Within DFT-HSE06, K3 O4 Rb5 [Pm] is found to have a calculated lowest direct bandgap of 3.46 eV.
MgWO₄ (magnesium tungstate) [F4̄3m] was studied in DFT-HSE06, where its calculated lowest direct bandgap equals 6.65 eV, its calculated density equals 2.89 g/cm^3 and its energy relative to competing phases equals 15 meV per atom. When MgWO4 (P2/c) is measured, the band gap is 4.95 eV (77 K, excitation threshold of thermally stimulated luminescence) and the density is 6841 kg/m³.
γ-copper(I) iodide was studied in DFT-HSE06, where its calculated lowest direct bandgap equals 2.72 eV. When it is measured, the band gap is 3.1 eV (γ, direct).
Cu1 Fe2 Li3 Se6 Tl2 [P2] was studied in DFT-r2SCAN, where its calculated lowest direct bandgap equals 0.99 eV.
NaZnAs [P4/nmm] was studied in r2SCANh, where its calculated lowest direct bandgap equals 1.45 eV, its calculated density equals 4.49 g/cm^3 and its energy relative to competing phases equals -97 meV per atom.
Br5 K1 Li4 [Cmc2₁] was studied in r2SCAN+rVV10, where its calculated lowest direct bandgap equals 5.12 eV.
RbBa2Br5 [I4/mcm] was studied in DFT-HSE06, where its calculated lowest direct bandgap equals 5.42 eV.
Fe2F5 [C2/c] was studied in DFT-PBE, where its calculated lowest direct bandgap equals 0.29 eV.
Li1 Mg1 O4 V1 [Cmcm] was studied in DFT-HSE06, where its calculated lowest direct bandgap equals 5.21 eV. As measured, it has a band gap of 3.43 eV (powder, UV-Vis diffuse reflectance).
Within HSEsol, NaBeSb [P4/nmm] is found to have a calculated lowest direct bandgap of 1.06 eV and a calculated density of 4.08 g/cm^3. When NaBeSb (Ni2In type, P63/mmc) is measured, the density is 3.71 g/cm³ (directly measured density).
Ir1 Li1 O4 Ti1 [Imma] was studied in DFT-HSE06, where its calculated lowest direct bandgap equals 1.97 eV.
Within r2SCAN+rVV10, Ba1 Fe1 Ga1 O4 [C2] is found to have a calculated lowest direct bandgap of 2.66 eV.
Br2 N1 O3 Tl3 [Amm2] was studied in DFT-HSE06, where its calculated lowest direct bandgap equals 3.17 eV.
Within DFT-HSE06, Cs1 Fr2 Te2 [R3̄m] is found to have a calculated lowest direct bandgap of 2.05 eV.
Within DFT-HSE06, Ca4 P2 Te1 [C2/m] is found to have a calculated lowest direct bandgap of 2.02 eV, a calculated density of 2.47 g/cm^3 and an energy relative to competing phases of 42 meV per atom.
Cs1 F2 Tl1 [C2/c] was studied in DFT-HSE06, where its calculated lowest direct bandgap equals 4.72 eV.